ordered PbSe0.5S0.5 (P4mm); vdW-DF; theoretical band gap 0.83 eV [measured: PbSe0.5S0.5 (alloy, Fm-3m): band gap 0.33 eV (300 K)]
Bi5SbTe9, nanosheet, in-plane εxx = εyy = -1%; r2SCAN+rVV10; theoretical smallest direct gap 1.393 eV
MnIn2TiO6 (P-6m2); PBEsol; density of states within about 0.2 eV of the Fermi level 0.328 states/eV per atom; spin polarisation near the Fermi level 12.41 %; largest spin moment on one atom 3.273 μB
ordered In0.25Ga0.75Se0.5S0.5 (P3m1), +1.5% [1-100] uniaxial strain; PBE+D3(BJ); lattice constant a 3.789 Å; lattice constant c 15.86 Å; density 4.643 g/cm³; mean distance to the nearest neighbour 2.458 Å; shortest distance from In to its first shell of neighbours 2.508 Å; longest distance from In to its first shell of neighbours 2.623 Å